First-principles data

GGA-PBEsol run on GeSi₅ (P3m1) finished: atomic volume = 20.6 Å³ per atom
GGA-PBEsol run on wurtzite cadmium telluride finished: atomic volume = 34.2 Å³ per atom [observed: CdTe (F-43m): volume = 34.01 Å³/atom (diffraction)]
PBE+D3(BJ) run on W₃ReS₈ (Pmm2), uniaxial strain ε = +1.2% along [001] finished: atomic volume = 17.5 Å³ per atom
rVV10 run on elemental silver (C2/m), (001) biaxial strain, ε = -1.2% finished: atomic volume = 18.0 Å³ per atom [observed: unstrained Ag (Fm-3m): volume = 16.87 Å³/atom (diffraction)]
revPBE run on PbPdF₄ (I4/mcm) finished: atomic volume = 17.0 Å³ per atom
GGA-PBE run on hexagonal pentatantalum trisilicide (P6₃/mcm), (0001) biaxial strain, ε = +1% finished: atomic volume = 16.4 Å³ per atom [observed: unstrained Ta5Si3 (I4/mcm): volume = 15.44 Å³/atom (diffraction)]
GGA-PBE run on KBiHf₂O₆ (P4/mmm) finished: atomic volume = 14.0 Å³ per atom
SevenNet-l3i5 (machine-learned potential) run on HfGeZr₂Se₈ (P4̄2m) finished: atomic volume = 24.0 Å³ per atom
rev-vdW-DF2 run on 1T-NbSe2 (P-3m1), -3% biaxial strain in the (0001) plane finished: atomic volume = 21.1 Å³ per atom [observed: unstrained NbSe2 (P-6m2): volume = 22.24 Å³/atom (diffraction)]
PET-OMat-S (machine-learned potential) run on EuMnSb₂ (I4/mmm) (remark: not the ground state) finished: atomic volume = 26.5 Å³ per atom
PET-OMat-S (machine-learned potential) run on HfZr₃O₈ (P4̄m2) finished: atomic volume = 11.5 Å³ per atom
GGA-PBE run on Ca₃PbF₈ (Cmmm) finished: atomic volume = 14.9 Å³ per atom
GGA-PBE run on GaAlAsSb (P3m1) finished: atomic volume = 26.7 Å³ per atom
DFT-LDA run on InGa5As5Sb (P3m1), -1.2% biaxial strain in the (0001) plane finished: atomic volume = 23.5 Å³ per atom
SevenNet-0 (machine-learned potential) run on Sn₂GeSi₄ (R3m) finished: atomic volume = 24.4 Å³ per atom
GGA-PBEsol run on Al6P3As2Sb (C2) finished: atomic volume = 22.6 Å³ per atom
DFT-LDA run on FePtNi₂ (Pmmm), (001) biaxial strain, ε = +2.4% finished: atomic volume = 11.9 Å³ per atom
PET-OMAD-S+D3(BJ) (machine-learned potential) run on Ge₃SiO₈ (C2/m) finished: atomic volume = 8.9 Å³ per atom
GGA-PBEsol run on MnFePt (P3m1) (remark: not the ground state) finished: atomic volume = 13.4 Å³ per atom
GGA-PBE run on rocksalt lutetium monotelluride (Fm3̄m) finished: atomic volume = 27.6 Å³ per atom [observed: volume = 26.48 Å³/atom (diffraction)]
GGA-PBEsol run on Zn₂Cd₃S₄Te (I4̄m2) finished: atomic volume = 24.0 Å³ per atom
r²SCAN run on CaPb2TeO6 (Fm-3m) finished: atomic volume = 14.1 Å³ per atom
r²SCAN run on CoPt₂Ni (P3m1) finished: atomic volume = 13.4 Å³ per atom
GGA-PBE run on potassium hexaiodorhenate(IV) (Fm3̄m) finished: atomic volume = 42.3 Å³ per atom [observed: K2ReI6 (Pc): volume = 38.75 Å³/atom (295 K, diffraction)]